First-principles data

At the DFT-PBEsol level, antifluorite K2Se (Fm-3m) shows a volume per atom of 36 A^3/atom. In experiments on it, the volume is 37.69 Å³/atom (diffraction). According to DFT-PBEsol, sperrylite (platinum diarsenide) has a volume per atom of 18 A^3/atom. Experimentally, it has a volume of 17.70 Å³/atom (diffraction). According to PBE+D3(BJ), MoSeTe (R3m) has a volume per atom of 22 A^3/atom. According to DFT-PBEsol, boron nitride (BN) (F4̄3m) (under biaxial strain of -0.5% in the (001) plane) has a volume per atom of 6 A^3/atom. When unstrained BN (F-43m) is measured, the volume is 5.91 Å³/atom (diffraction).